WC predicts that Cd2Zn2S3Se (R3m) (+3% uniaxial strain along [0001]) has a theoretical electronic band gap of 0.2 eV. DFT (PBEsol) gives Ti4Si3Ge (Pmmm) (-2% biaxial strain in the (010) plane) a theoretical electronic band gap of 0.0 eV. PBE+D3(BJ) predicts that Ti2VSnSe8 (P-3m1) (-1.2% biaxial strain in the (0001) plane) has a net spin moment of 0.1 μB/atom. PW91 predicts that Al2InPAs2 (I-4m2, tetragonal) (P = 2 GPa) has a directionally averaged hole effective mass (harmonic mean) of 0.204 m₀. DFT (r2SCAN) predicts that WTa2C3 (P-3m1, trigonal) has a formation energy from the elements of -0.4 eV/atom. DFT (PBEsol) gives MoNbN2 (P3m1, trigonal) a ρ_calc of 7.338 g/cm^3, a nearest-neighbor distance averaged over all atoms of 1.951 Å, a lattice constant a of 3.092 Å, a cell parameter along the c axis of 5.928 Å and an average nearest-neighbor distance at the 4-coordinate Mo site of 2.014 Å. Buckingham (force field) predicts that TiO2(B) (C2/m, monoclinic) (-3% axial strain in the [010] direction) has an E_strained − E_unstrained of 10.52 meV per atom and a uniaxial stress (tension positive) of -9.495 GPa. As measured, unstrained GaN (P63mc) has a highest zone-centre phonon of 692 cm⁻¹ (300 K, inelastic x-ray scattering). GFN1-xTB (tight binding) gives GaN (-1.2% axial strain in the [1-100] direction) (remark: without LO-TO splitting) a highest Γ-point phonon frequency of 463 cm^-1. DFT (PBE) gives ordered Ta0.75Nb0.25C (Cmmm, orthorhombic) (-2% axial strain in the [010] direction) a cell volume per atom of 11 Å3/atom. When MnCl2 (R-3m) is measured, the formation enthalpy is -112 kcal/mol, or -1.619 eV/atom (298 K). DFT-LDA gives MnCl2 (C2/m, monoclinic) a formation energy from the elements of -1.3 eV/atom. revTPSS predicts that MnSiCO (Cm, monoclinic) ((001) plane strained biaxially by -0.75%) has a directionally averaged hole effective mass (harmonic mean) of 1.125 m₀ and a maximum site-projected spin moment of 4.132 μB. DFT (PBE) gives Mn2RuCo (Pmmm) (on the lattice of Mn2FeCo) a theoretical electronic band gap of 0.0 eV.